Compound; Symmetry; System; Functional; Remark; Calculated band gap [eV]; observed
tetragonal Tl4CdI6; P4/mnc, No. 128; -; r²SCAN0; -; 3.69; optical gap 2.8 eV (at an unstated temperature)
monoclinic HfO2; P2_1/c, No. 14; -; B3LYP; -; 6.02; band gap 5.7 eV (monoclinic)
Cs2CuCl4; Pnma; -; r²SCAN0; -; 3.94; -
pyrite-type ZnS2; -; using the r²SCAN-relaxed structure; an optimally tuned hybrid with spin-orbit coupling; -; 2.72; band gap 2.7 eV
rock-salt AgF; Fm-3m, No. 225; -; optB88-vdW; -; 0.00; band gap 2.8 eV (rocksalt, indirect)
B3 AlAs; -; using the r²SCAN-relaxed structure; r²SCANh; -; 2.26; band gap 2.15 eV (300 K)
α-Na2B4O7; -; -; DFT (PBE); -; 4.61; -
α-KHF2; I4/mcm; -; HSE06+D3; -; 9.43; -
hexagonal BaTiSi3O9; P-6c2, No. 188; -; HSE06+D3; -; 5.18; -
cubic BP; -; using the r²SCAN-relaxed structure; QSGW with the vertex; -; 2.25; band gap 2.1 eV (zincblende, 300 K)
monoclinic P2Se5; P2_1/c, No. 14; lattice parameters and atomic positions from r2SCAN+rVV10; LC-ωPBE; -; 6.86; -
orthorhombic Mg10Si3O14(OH)4; Pnn2, No. 34; -; revTPSS; -; 5.21; -
perite (PbBiO2Cl); -; using the r²SCAN-relaxed structure; CAM-B3LYP; -; 5.85; optical gap 2.45 eV (at an unstated temperature, by diffuse reflectance, on a powder)
BiO(IO3); Pca21; on the r2SCAN+rVV10 structure; CAM-B3LYP; -; 6.45; optical gap 3.13 eV (orthorhombic, powder, 298 K, indirect, UV-vis diffuse reflectance)
defect chalcopyrite CdIn2Te4; -; lattice parameters and atomic positions from r2SCAN+rVV10; B3LYP; -; 1.92; band gap 1.27 eV (optical absorption)
sanmartinite (ZnWO4); -; -; HSE06 hybrid DFT; -; 4.52; -
orthorhombic Ag2PdO2; Immm, No. 71; using the r²SCAN-relaxed structure; LC-ωPBE; -; 6.30; -
wolframite-type MgMoO4; -; -; HSE06 hybrid DFT; -; 4.09; MgMoO4 (C2/m): band gap 4.97 eV (single crystal, optical absorption edge)
chalcopyrite AgAlSe2; I-42d; -; HSE06+D3; -; 2.44; band gap 2.55 eV (chalcopyrite)
wittichenite BiCu3S3; -; using the r²SCAN-relaxed structure; an optimally tuned hybrid with spin-orbit coupling; -; 1.39; band gap 1.2 eV (wittichenite)
pyrope (Mg3Al2Si3O12); -; -; B3LYP; -; 7.37; band gap 8.7 eV (pyrope, 300 K, normal-incidence specular reflectance)
tetragonal BiCuOSe; P4/nmm, No. 129; -; PBE0; -; 1.75; band gap 0.82 eV (powder, infrared diffuse reflectance)
monoclinic AlBr3; P2_1/c, No. 14; -; r²SCANh; -; 5.43; -
CoSb3 skutterudite; -; -; r2SCAN meta-GGA; -; 0.43; band gap 0.2 eV (skutterudite, approximate value)
rhombohedral AsI3; R-3, No. 148; -; r²SCAN+rVV10, corrected for spin-orbit coupling; -; 2.00; band gap 2.54 eV (single crystal, linear extrapolation to 0 K)
Pb5Ge3O11; P3; -; r²SCAN, corrected for spin-orbit coupling; -; 2.71; band gap 3.2 eV (single crystal, approximate)
monoclinic CuP2; P2_1/c, No. 14; using the r²SCAN-relaxed structure; B3LYP; -; 2.03; band gap 1.55 eV (optical absorption edge at room temperature)
sillenite Bi12SiO20; -; using the r²SCAN-relaxed structure; HSE06 hybrid DFT; -; 3.63; optical gap 3.25 eV (at an unstated temperature, by spectroscopic ellipsometry, on a single crystal)
α-CsCl; Pm-3m; on the r2SCAN+rVV10 structure; G0W0 from r²SCAN; -; 8.40; band gap 8.3 eV
α-CaH2; -; -; revPBE+D3; -; 3.09; -
tetragonal BaCuTeF; P4/nmm, No. 129; -; PBE0; -; 2.67; band gap 2.3 eV (P4/nmm, 298 K, bulk)
half-Heusler YNiSb; -; using the r²SCAN-relaxed structure; DD-r²SCANH; without spin–orbit coupling, which may invert its bands; 0.57; -